Simulation summary

Task: estimate the r2SCAN result for Sr3Mg3Mn2Pt4O18 (C2/m).
Answer: volumetric mass density 6.14 g/cc, energy relative to competing phases 13 meV per atom and crystal binding energy relative to isolated atoms 4.96 eV atom⁻¹

As measured, WTe2 (Pmn21) has a density of 9.43 g/cm³.
Q: What does r2SCAN+rVV10 give for 2H-tungsten telluride?
A: The volumetric mass density is 9.19 g/cc and the crystal binding energy relative to isolated atoms is 4.54 eV atom⁻¹.

Q: What does r2SCAN give for CoFe2S3 (Imm2)?
A: The calculated direct gap Eg^dir is 0.41 eV.

Task: estimate the r2SCAN result for CaPbZr2O6 (Pmc21).
Answer: mean atomic volume 13.6 Å³/atom

Task: estimate the PBEsol result for MnNiAs (P4/nmm).
Answer: maximum spin polarization of the phonon-limited current over all directions 0.00 %, abs(mean current spin polarization), e–ph scattering only 0.00 % and phonon-limited resistivity along the most conductive direction at 300 K 41.49 micro-ohm cm

Task: estimate the r2SCAN result for Th2SiH2S (P-3m1).
Answer: ΔHf -1.15 eV atom⁻¹

Task: estimate the r2SCAN result for Ba2BiAlTe3Se2 (Pnma).
Answer: volumetric mass density 5.56 g/cc, energy relative to competing phases 37 meV per atom and crystal binding energy relative to isolated atoms 3.76 eV atom⁻¹

Q: What does strained cells' levels (r2SCAN, without spin-orbit coupling) give for K2AsP (P212121) (temperature: 600, bands: hse06, carriers: electrons, doping: 19)?
A: The electron deformation potential is 1.7 eV.

Q: What does r2SCAN+rVV10 give for Rb2MgHgCdTe4 (I222) (temperature: 300)?
A: The lattice thermal conductivity along the most conductive direction at 300 K (BTE, r2SCAN) is 0.38 W/mK, the κL (avg., isotopically pure, 300 K, r2SCAN-BTE) is 0.35 W/mK, the Γ_4ph/Γ_total of heat-carrying phonons at 300 K (r2SCAN, BTE) is 13.7 %, the κ-weighted median phonon MFP (r2SCAN, BTE, 300 K) is 15.7 nm, the a-axis lattice thermal conductivity at 300 K (r2SCAN, phonon BTE) is 0.36 W/mK and the lattice thermal cond. κ_latt ∥ b (T = 300 K, r2SCAN, Boltzmann eq.) is 0.38 W/mK.

Q: What does Boltzmann equation in r2SCAN+rVV10 give for Mo2SiSe2S4 (P21/m)?
A: The r2SCAN BTE coherent share of κ_lat at 300 K is 0.85 %, the ratio of the largest to the smallest principal lattice thermal conductivity at 300 K in r2SCAN with van der Waals interactions is 38.8, the minimum over directions of the lattice thermal conductivity κl at 300 K from r2SCAN Boltzmann transport is 1.35 W/mK, the average frequency-normalised phonon broadening at 300 K from r2SCAN including dispersion interactions is 0.5 % and the average κL at 300 K (BTE, r2SCAN) is 31.83 W/mK.

Q: What does HSE06 give for Hf3Zr4GeO16 (P-42m)?
A: The calculated bandgap energy is 5.85 eV.

Task: estimate the r2SCAN+DMFT at 600 K with U = 5.3 eV and J = 0.67 eV result for Ru2VO6 (P42/mnm) (u: 5.3, j: 0.67, double counting: following, bands: r2scan, kelvin: 600).
Answer: relative change in resistivity for a tenfold reduction in the assumed scattering rate 57 %

Q: What does r2SCAN give for Li4Mg2GaAl (Cmm2)?
A: The volumetric mass density is 2.06 g/cc, the energy relative to competing phases is 12 meV per atom, the crystal binding energy relative to isolated atoms is 2.21 eV atom⁻¹ and the DOS at the Fermi level is 0.28 per eV per atom.

Task: estimate the r2SCAN result for Y2Th2N3 (R-3m).
Answer: volumetric mass density 8.53 g/cc, energy relative to competing phases 110 meV per atom, crystal binding energy relative to isolated atoms 6.44 eV atom⁻¹ and DOS at the Fermi level 0.51 per eV per atom

Q: What does r2SCAN give for LaGaAs2 (Cmc21)?
A: The max. k_t² is 0.2 %, the d33,max is 2.5 pC/N, the e33,max is 0.19 C/m², the highest e31,f of a substrate-clamped film is 0.29 C/m², the maximum piezoelectric voltage constant g33 is 10.3 mV m/N and the maximum piezoelectric energy-harvesting FOM (e31,f)²/(ε_0ε_r) is 0.4 GPa.

Q: What does r2SCAN+rVV10 give for Ca2HgSb2 (Cmc21)?
A: The ΔHf is -0.89 eV atom⁻¹.

Q: What does r2SCAN give for the (021) face of SrLaNb2O3N3 (Pm)?
A: The surface energy σ is 1.31 J/m^2.

Task: estimate the r2SCAN+U result for CuPtO2 (Pmna).
Answer: highest magnetic moment on any atom 0.59 Bohr magnetons, μ_0M_s 0.00 T and energy of the lowest non-ferromagnetic order relative to the ferromagnetic state -31 meV per magnetic atom

In experiments on Gd2O3 (Ia-3), the volume is 15.80 Å³/atom (293 K, diffraction).
Q: What does r2SCAN give for gadolinium(III) oxide (C2/m)?
A: The mean atomic volume is 14.4 Å³/atom.

Q: What does HSE06 give for Lu2Pt2O7 (Fd-3m)?
A: The ΔHf is -2.07 eV atom⁻¹.

Task: estimate the r2SCAN result for La3Mg (Pm-3m).
Answer: ΔHf -0.04 eV atom⁻¹

Q: What does r2SCAN give for the (010) surface of LuCuO2 (Pnma)?
A: The surface energy σ is 0.92 J/m^2.

Task: estimate the TASK result for 3C-carborundum.
Answer: calculated direct–fundamental bandgap difference (TASK) 3.55 eV

Task: estimate the r2SCAN result for lithium scandium oxide (I41/amd).
Answer: mean atomic volume 10.1 Å³/atom

Experimentally, MgO (Fm-3m) has a thermal conductivity of 36 W/(m K) (cubic).
Q: What does Boltzmann equation in r2SCAN give for MgO (Fm-3m) (temperature: 300)?
A: The r²SCAN-calculated mean κph at 300 K is 58.2 W/mK, the minimum over directions of the lattice thermal conductivity κl at 300 K from r2SCAN Boltzmann transport is 58.23 W/mK, the ratio of largest to smallest principal lattice thermal conductivity at 300 K from the phonon Boltzmann equation at the r²SCAN level is 1.00, the ⟨Γ/ω⟩ (phonon BTE, r2SCAN, 300 K) is 0.72 % and the r2SCAN BTE coherent share of κ_lat at 300 K is 0.40 %.

Q: What does PBEsol, with HSE06's band energies give for PdO2 (P-3m1) (carriers: electrons)?
A: The acoustic phonon contribution to electron resistivity (to the nearest 5%) is 45 % and the n-type density-of-states effective mass from HSE06 bands is 3.16 mₑ.

Task: estimate the r2SCAN result for rock salt scandium monoarsenide.
Answer: net magnetic moment μ 0.00 μB/atom

Task: estimate the r2SCAN result for BaThInP3 (Cmcm).
Answer: volumetric mass density 5.64 g/cc and crystal binding energy relative to isolated atoms 4.58 eV atom⁻¹

Q: What does r2SCAN give for ScIn3Ga6O12N2 (P3m1)?
A: The calculated bandgap energy is 1.65 eV.

Task: estimate the r2SCAN+rVV10 result for the (101) surface of LiAlGe6 (P-1) (remark: may be polar).
Answer: surface energy σ 1.12 J/m^2

Q: What does linear response in r2SCAN give for La2Y (I4/mmm) (spin-orbit: if heavy) (remark: relaxed again to a volume 9% larger than its try's)?
A: The r2SCAN electron-phonon coupling constant λ including any spin-orbit correction is 2.38.

Task: estimate the r2SCAN result for Fe8Sn (R-3).
Answer: volumetric mass density 8.26 g/cc, energy relative to competing phases 24 meV per atom, crystal binding energy relative to isolated atoms 4.49 eV atom⁻¹ and DOS at the Fermi level 0.51 per eV per atom